* MgDy3Ni3 in Pnma: DFT (PBE) volume per atom 20.0 Å3/atom
* NaYAsBr in No. 160, 4 GPa: DFT-LDA (remark: without LO-TO splitting) top zone-centre optical mode 224 cm^-1
* B2NP in No. 156: DFT (PBE) volume per atom 8.9 Å3/atom
* ordered Ta0.5Nb0.5C in No. 187: DFT (PBE) volume per atom 11.6 Å3/atom
* SnC in P63mc, +3% uniaxial strain along [1-100]: DFT (PBEsol) me* 0.08 m₀
* IrPdNi2Si2Ge2 in Pm, +1.5% biaxial strain in the (001) plane: r2SCAN meta-GGA DOS near EF (about ±0.2 eV) 0.293 states/eV per atom, strain energy per atom 5.290 meV atom⁻¹, direction-averaged in-plane stress σip (positive for tension) 3.923 GPa
* NaSbS2 in R-3m: DFT (PBE) volume per atom 23.5 Å3/atom [experiment: NaSbS2 (P-1): volume 23.95 Å³/atom (diffraction)]
* Sr2HfTiO6 in No. 25, under biaxial strain of +1.5% in the (010) plane: PET-OMat-S (machine-learned potential) volume per atom 13.7 Å3/atom
* ordered Si0.5Sn0.5 in No. 186: r2SCAN meta-GGA (remark: doubtful: it includes the strain energy of another functional's geometry) relative energy E_rel (reference: Pm structure) -10.26 meV atom⁻¹
* CoNi3 in No. 194: DFT (PBEsol) volumetric mass density 9.389 g/cm3, nearest-neighbor distance averaged over all atoms 2.441 Å, a-axis lattice constant 4.897 Å, lattice parameter c 4.002 Å, min. NN distance for Ni 2.438 Å
* Cs2NaAlF6 in No. 225: DFT-LDA volumetric mass density 4.853 g/cm3, nearest-neighbor distance averaged over all atoms 2.108 Å, a-axis lattice constant 8.379 Å, avg. NN distance at the Al site (6 neighbors) 1.824 Å [experiment: a = 8.628 Å (cubic elpasolite, high-pressure form)]
* TaNbO5 in No. 10, under biaxial strain of +2.25% in the (001) plane: DFT (PBE) computed electronic band gap 2.40 eV
* Sr2PbTi3O9 in No. 123, under biaxial strain of -1% in the (001) plane: PET-MAD-S 1.6 (machine-learned potential) volume per atom 11.8 Å3/atom
* Ge9Si5 in No. 160: DFT (PBE) volume per atom 22.6 Å3/atom
* CuCrS2 in R3m: r2SCAN meta-GGA largest on-site spin moment 3.047 Bohr magnetons [experiment: ordered moment 2.37 μB (for Cr, by neutron diffraction)]
* ordered MoSe1.5Te0.5 in No. 156, -0.75% uniaxial deformation along [0001]: GW (G0W0@PBE) computed min. direct gap 1.435 eV [experiment: MoSe1.5Te0.5 (alloy, P63/mmc): optical gap 1.42 eV (1 layer, photoluminescence peak)]